Computed values

HSE06 gives As1 Cs2 F6 Rb1(1 1 0) [Fm-3m] (6.6 Å film) a theoretical direct gap E_g,dir of 5.199 eV. HISS predicts that As4 Ga4 In1 Sb1(0 1 0) [Cm] (4.1 Å film) has a theoretical direct gap E_g,dir of 2.459 eV. HISS gives the (001) surface of BaAuGa [P213] (6.9 Å film) (remark: doubtful: the gap is so narrow that the bands may be crossed or inverted) a theoretical direct gap E_g,dir of 0.254 eV. HSEsol gives an ultrathin sheet of Pt1 Se4 Zr1 [C2/m] (1 layer) a theoretical direct gap E_g,dir of 1.194 eV. HISS predicts that Bi2 Hf1 Mg1 Ni2(1 1 0) [I-42d] (4.4 Å film) has a theoretical direct gap E_g,dir of 0.573 eV. sX-LDA predicts that ordered Cd0.5Hg0.5S(1 0 0) [Pna21] (14.3 Å film) has a theoretical direct gap E_g,dir of 1.450 eV. HSEsol+SOC gives a sheet of InTaOBr4 [C2] (1 layer) a theoretical direct gap E_g,dir of 1.968 eV and an orientationally averaged effective hole mass (harmonic average) of 0.463 m0. HSEsol predicts that Ca1 Pb4 S5(0 0 1) [Immm] (10.4 Å film) has a theoretical direct gap E_g,dir of 1.251 eV. PBEsol predicts that the (0 0 1) surface of Pb2O3 (lead sesquioxide) [Pnma] (11.7 Å film) (remark: doubtful: the cells may differ in a second way, such as a distortion that only some of them made, so their differences needn't come from the stated change) has a theoretical direct gap E_g,dir of 0.950 eV. MS0 predicts that an ultrathin sheet of HfMo2O8 (hafnium molybdate) [P-3m1] (1 layer) has a theoretical direct gap E_g,dir of 3.842 eV. HISS gives As1 Bi1 S3(0 1 0) [Pnma] (7.5 Å film) a theoretical direct gap E_g,dir of 2.158 eV. HSE06 predicts that CaBe2P2 [P-3m1] has a theoretical direct gap E_g,dir of 2.156 eV. HSE06 gives a thin (11-20)-oriented layer of Al3 As1 Ga1 P3 (about 10 Å thick (on the ordered crystal's own axes), with N for the outermost As) a theoretical direct gap E_g,dir of 2.732 eV. PBEsol+D3 predicts that a sheet of CaMgSbI [R-3m] (2 layers) has a theoretical direct gap E_g,dir of 2.091 eV. LAK gives ordered PbS0.5Se0.5 [I41/amd] a theoretical direct gap E_g,dir of 1.024 eV. As measured, PbS0.5Se0.5 (alloy, Fm-3m) has a band gap of 0.33 eV (300 K). HSE06 gives La3 N1 O1 S2 [C2/m] a theoretical direct gap E_g,dir of 2.954 eV.